DFT results

When LaAs (Fm-3m) is measured, the volume is 29.09 Å³/atom (diffraction). At the DFT (PBEsol) level, rock-salt lanthanum arsenide (Fm-3m, #225) shows an average volume per atom of 28.5 Å^3/atom.
Experimentally, CdSe (P63mc) has a band gap of 1.74 eV (α, 298 K). According to PBE0@PBE, wurtzite CdSe (P63mc) has a theoretical smallest valence-to-conduction band gap at the same k-point of 2.182 eV.
At the DFT (PBEsol) level, Hf2CO (R-3m, #166) shows a mass density of 13.35 g/cm3, a mean nearest-neighbor separation of 2.258 Å, a lattice parameter a of 3.230 Å, a c-axis length of 15.90 Å and an average O-site bond length (6 nearest neighbors) of 2.352 Å.
Experiment gives LaAlGe (I41md) a = 4.336, c = 14.828 Å (diffraction). At the DFT (PBEsol) level, LaAlGe (I41md) shows a lattice parameter a of 4.309 Å, a c-axis length of 14.75 Å, a mass density of 5.787 g/cm3 and a mean nearest-neighbor separation of 2.726 Å.
As measured, Mg3Bi2 (P-3m1) has a longitudinal speed of sound of 3.12 km/s (polycrystal, resonant ultrasound spectroscopy), a transverse speed of sound of 1.52 km/s and a Debye temperature of 175 K (single crystal, calorimetric, T^3 term of low-temperature heat capacity). According to PET-OMAD-S (machine-learned potential), α-magnesium bismuthide has a single-crystal elastic constant C44 of 15.56 GPa, a polycrystalline Poisson's ratio ν (Hill average) of 0.316, a longitudinal wave velocity of the polycrystalline aggregate of 3.201 km s⁻¹, a shear sound speed (polycrystalline) of 1.661 km s⁻¹ and a Debye temperature from elastic constants of 183.2 K.
Measurements on YNiSb (F-43m) at ambient pressure find a = 6.312 Å (diffraction). According to DFT (PBEsol), YNiSb (F-43m, #216) (under 3 GPa pressure) has a lattice parameter a of 6.213 Å, a mass density of 7.459 g/cm3, a mean nearest-neighbor separation of 2.690 Å, a minimum first-shell coordination distance d_min of Y of 2.690 Å, a maximum first-shell bond length around yttrium of 2.690 Å and a ΔV/V of -2.719 %.
At the DFT (PBE) level, SrZn2Sb2 (P-3m1, #164) (remark: doubtful) shows a DOS near EF (about ±0.2 eV) of 0.040 states/eV per atom.
At the WC level, zinc-blende aluminum arsenide (-2.4% biaxial strain in (110), no Poisson relaxation) shows a mh* (harmonic average over directions) of 0.248 m0.
Experimentally, NaH (Fm-3m) has a highest zone-centre phonon of 500.3 cm⁻¹ (powder, zone-centre TO phonon). At the PET-OMAD-S (machine-learned potential) level, B1 sodium hydride (remark: without LO-TO splitting) shows a highest phonon wavenumber at q = 0 (without LO–TO splitting) of 481 cm-1.
At the r2SCAN meta-GGA level, NbW3 (P4/mmm) shows a Debye temperature from elastic constants of 363.7 K.
According to optB88-vdW, Ca3Tl2Cd (P-3m1, #164) has an average volume per atom of 28.9 Å^3/atom.
According to GW (G0W0@PBE), GeSi3 (P-4m2) has a theoretical energy gap of 0.84 eV.
At the PET-OMAD-S (machine-learned potential) level, CdZn2S3 (I-4m2) shows a Voigt–Reuss–Hill shear modulus of 26.94 GPa, a VRH-averaged elastic modulus E of 71.60 GPa, a single-crystal elastic constant C11 of 112.9 GPa, a single-crystal elastic constant C12 of 35.34 GPa, a single-crystal elastic constant C13 of 59.27 GPa and a single-crystal elastic constant C33 of 94.55 GPa.
Experimentally, AlP (F-43m) has a formation enthalpy of -39.3 kcal/mol (298 K). At the r2SCAN meta-GGA level, cubic aluminum phosphide shows a formation energy of -0.76 eV atom⁻¹.
According to r2SCAN meta-GGA, rhodium aluminide (P63/mmc, #194) has a bulk resistivity at room temperature of 9.3 μΩ·cm.
At the DFT (PBEsol) level, rock-salt scandium monoselenide (uniaxial [110] strain of +1.5%) (remark: doubtful) shows a bulk resistivity at room temperature of 53.0 μΩ·cm.